DFT results

Q: What does DFT (PBEsol) give for ScF3 [P-3m1] (at 12 GPa)?
A: The volume is 10.9 Å³/atom.
Experiment gives ScF3 (Pm-3m) at ambient pressure a volume of 16.15 Å³/atom (300 K, diffraction).

Task: estimate the DFT (PBE) result for Cd2SnGeO6 [R3] (at 12 GPa).
Answer: volume 11.0 Å³/atom

Q: What does PET-MAD-S 1.6+D3(BJ) (machine-learned potential) give for Ge₂CO₂ [I4̄m2, tetragonal]?
A: The volume is 11.8 Å³/atom.

Task: estimate the PET-OMAD-S+D3(BJ) (machine-learned potential) result for ZrPtS4 [P2/m].
Answer: volume 18.4 Å³/atom

Q: What does SevenNet-l3i5 (machine-learned potential) give for Mn2Ta2O7 [Fd-3m] (+1.6% biaxial strain in the (001) plane) (remark: not the ground state)?
A: The volume is 12.9 Å³/atom.

Q: What does PBE+D3(BJ) give for HfReS2Se2 [P3m1] (-1.5% biaxial strain in the (0001) plane)?
A: The volume is 20.0 Å³/atom.

Task: estimate the DFT (PBE) result for TaNbC₂ [P3̄m1, trigonal].
Answer: volume 11.3 Å³/atom

Q: What does DFT (PBEsol) give for HfTiO₄ [C2/m, monoclinic] (-1.5% uniaxial strain along [010])?
A: The volume is 12.6 Å³/atom.

Task: estimate the DFT (PBE) result for WMoO₆ [P2₁, monoclinic] (-1% biaxial strain in the (001) plane).
Answer: volume 14.4 Å³/atom

Task: estimate the DFT (PBEsol) result for GaAl [C2/m, monoclinic].
Answer: volume 16.9 Å³/atom

Task: estimate the BKS (force field) result for high quartz (SiO₂).
Answer: volume 13.8 Å³/atom
In the lab, it shows a volume of 13.23 Å³/atom (diffraction).

Q: What does PET-OMat-S+D3(BJ) (machine-learned potential) give for tetragonal BiOI [P4/nmm, tetragonal]?
A: The volume is 24.1 Å³/atom.
In the lab, it shows a volume of 24.34 Å³/atom (295 K, diffraction).

Q: What does DFT (PBEsol) give for Cd₅S₄Se [Cm, monoclinic]?
A: The volume is 25.5 Å³/atom.

Q: What does SevenNet-0 (machine-learned potential) give for TaNbP₂ [Imm2, orthorhombic] (-2.4% biaxial strain in the (010) plane)?
A: The volume is 15.7 Å³/atom.

Q: What does DFT (PBE) give for HfNb3O8 [C2/m]?
A: The volume is 12.2 Å³/atom.

Q: What does DFT (LDA) give for Hg₂SeTe [R3̄m, rhombohedral]?
A: The volume is 24.3 Å³/atom.

Task: estimate the CHGNet 0.3.0 (machine-learned potential) result for Ba₄FeNiO₈ [Pc, monoclinic] (+1.5% biaxial strain in the (001) plane).
Answer: volume 17.9 Å³/atom

Q: What does DFT (PBEsol) give for GeC₂O₆ [C222, orthorhombic]?
A: The volume is 10.5 Å³/atom.

Q: What does DFT (PBEsol) give for ScTiBiAlO₆ [R3, rhombohedral] (+1.6% biaxial strain in the (0001) plane)?
A: The volume is 11.5 Å³/atom.

Task: estimate the DFT (PBE) result for Li₂PbNAs [P4/mmm, tetragonal] (+0.5% biaxial strain in the (001) plane).
Answer: volume 16.6 Å³/atom

Q: What does vdW-DF-C09 give for cubic PbZrO₃?
A: The volume is 14.3 Å³/atom.
In the lab, PbZrO3 (Pbam) shows a volume of 14.27 Å³/atom (100 K, diffraction).

Task: estimate the PET-MAD-S 1.6 (machine-learned potential) result for PbMgSSe [R3m, rhombohedral].
Answer: volume 27.7 Å³/atom

Q: What does PBE+U give for cubic PbTiO₃ (started as Pm-3m)?
A: The volume is 12.7 Å³/atom.
Measurements on PbTiO3 (P4mm) find a volume of 12.62 Å³/atom (298 K, diffraction).

Task: estimate the DFT (r2SCAN) result for Ga₃PBi₂ [Imm2, orthorhombic].
Answer: volume 27.5 Å³/atom